formula; symmetry; case; experiment; method; remark; result
monoclinic ordered Ge1.5Sn1.5N4; Pm; -; -; DFT-PBE; -; electron effective mass 0.15 electron masses
orthorhombic W5Mo2; Fmmm; +3.6% strain along the [010] axis, no transverse cell relaxation; -; DFT-PBEsol; -; "density of states within about 0.2 eV of the Fermi level 0.540 states/eV per atom; energy relative to the unstrained cell 28.95 meV/atom; uniaxial stress, positive in tension 16.02 GPa"
cubic Zr4CN3; Pm-3m; +2.4% biaxial strain in (001), no Poisson relaxation; -; DFT-PBEsol; -; "mean distance to the nearest neighbour 2.291 Å; shortest distance from C to its first shell of neighbours 2.291 Å; longest distance from C to its first shell of neighbours 2.346 Å"
TiPdSi2; Pmn21; -; -; DFT (r2SCAN); -; density of states within about 0.2 eV of the Fermi level 0.381 states/eV per atom
TaNbC; P3m1; +4.5% biaxial strain in the (10-10) plane; -; DFT-PBEsol; doubtful: the k-mesh, or the interpolation on it, may be too coarse; density of states within about 0.2 eV of the Fermi level 0.336 states/eV per atom
beta-Ge3N4; P63/m; -; -; DFT-PBE; doubtful; hole mass (harmonic mean over directions) 7.090 m_e
monoclinic Nb4Co7Cu; P2/m; +1.5% strain along the [001] axis, no transverse cell relaxation; -; DFT-PBEsol; -; "density of states within about 0.4 eV of the Fermi level 1.480 states/eV per atom; energy relative to the unstrained cell 3.395 meV/atom; uniaxial stress, positive in tension 5.434 GPa"
Bi2Te2Se; -; nanosheet, biaxial strain ε∥ = -0.8%; -; SCAN; doubtful: the k-points may have missed a band edge, or a crossing of bands; ionization energy 5.40 eV
tetragonal ordered Mg0.5Zn0.5O; P4/mmm; +3% strain along the [110] axis, no transverse cell relaxation; -; DFT-PBEsol; -; static dielectric constant 20.6
cubic LaFeTe3; Pm-3m; -; -; DFT-PBE; -; magnetic moment 0.57 μB per atom
Sc3InAl2N6; Cm; -0.75% biaxial strain in the (001) plane; -; SevenNet-l3i5 (machine-learned potential); -; "energy relative to the unstrained cell 1.621 meV/atom; mean in-plane stress, positive in tension -3.232 GPa"
tetragonal AgScF4; P4/mmm; -; -; DFT (LDA); -; volume 15.9 Å³ per atom
willemite-II Si3N4; -; under biaxial strain of -1% in the (111) plane; -; GFN1-xTB (tight binding); doubtful; hole mass (harmonic mean over directions) 2.211 m_e
tetragonal ordered Mg0.25Zn0.75O; P-4m2; +4.5% strain along the [110] axis, no transverse cell relaxation; Mg0.25Zn0.75O (alloy, wurtzite, P63mc): band gap = 3.8 eV (film, 300 K, optical absorption); PBE0+D3(BJ); -; theoretical smallest direct gap 3.481 eV
orthorhombic ZrSiO4; Imm2; shear strain of +3.6% between the [100] and [001] directions; -; DFT-PBE; -; "mean distance to the nearest neighbour 1.713 Å; shortest distance from Si to its first shell of neighbours 1.629 Å; longest distance from Si to its first shell of neighbours 1.636 Å"
tetragonal CaGa2Se4; I-4; -; CaGa2Se4 (Fddd): volume = 25.00 Å³/atom (diffraction); DFT-PBE; -; volume 27.9 Å³ per atom
hexagonal ordered Mo0.5W0.5S2; P-6m2; +1.6% biaxial strain in (0001), no Poisson relaxation; -; GFN1-xTB (tight binding); doubtful: it relaxed to a cell whose proportions differ from the given one's by over 8%; "hole mass (harmonic mean over directions) 0.699 m_e; energy relative to the unstrained cell 5.918 meV/atom; mean in-plane stress, positive in tension 3.305 GPa"
trigonal GeSi7C7Sn; P3m1; -1% strain applied along the [0001] axis; -; MACE-MPA-0 (machine-learned potential); -; "energy relative to the unstrained cell 0.906 meV/atom; uniaxial stress, positive in tension -2.469 GPa"
monoclinic SiSI2; C2/m; -; -; rVV10; -; "shortest distance from S to its first shell of neighbours 2.073 Å; longest distance from S to its first shell of neighbours 2.073 Å"
trigonal IrAsF; P3m1; under an applied pressure of 2 GPa; -; vdW-DF-cx; -; "density of states within about 0.2 eV of the Fermi level 0.897 states/eV per atom; mean Fermi velocity 2.378 10⁵ m/s"
orthorhombic VSnS4; Cmmm; under an applied pressure of 6 GPa; -; DFT-PBEsol; -; "longest distance from Sn to its first shell of neighbours 2.507 Å; change in volume -5.772 %"
B1 PbS; -; -; bulk modulus = 52.9 GPa; PET-OMat-S (machine-learned potential); -; bulk modulus 49 GPa
trigonal Zn3SSeTe; P3m1; under biaxial strain of -0.5% in the (0001) plane; -; DFT-PBEsol; -; strain normal to the (0001) plane 0.320 %
rhombohedral SrHfNi2Sb2; R3m; -; -; DFT-PBE; -; volume 22.5 Å³ per atom
BaS2; I4/mmm; -; -; DFT-PBE; -; lowest optical phonon at the zone centre (negative if imaginary) 81.97 cm⁻¹
cubic perovskite PbSnO3; -; Pmmm initial structure; PbSnO3 (Fd-3m): band gap = 2.8 eV (powder, UV-vis diffuse reflectance); DFT-PBEsol; -; theoretical band gap 1.37 eV
Li3Fe4CoO8; P-1; -; -; PBE+U; -; formation energy -1.81 eV per atom
tetragonal Mg14CuFeO16; P4/mmm; -; -; PET-OMat-S (machine-learned potential); -; volume 9.7 Å³ per atom
trigonal Ge2ScGaS5; P3m1; -; -; rev-vdW-DF2; -; formation energy -0.88 eV per atom
MnI2; -; sheet, +2% uniaxial strain along a shortest lattice vector, other dimensions held; -; DFT-PBEsol; -; electron affinity 4.22 eV
cubic LiCl; Fm-3m; in the LiBr lattice; unstrained LiCl (rock salt, Fm-3m): band gap = 9.4 eV (mostly low-temperature values); PBE0@PBE; -; theoretical smallest direct gap 7.540 eV
tetragonal ZrNbO4; P4/mmm; shear strain of +2.25% between the [110] and [001] directions; -; MACE-MPA-0 (machine-learned potential); -; "energy relative to the unstrained cell 0.685 meV/atom; shear stress 0.876 GPa"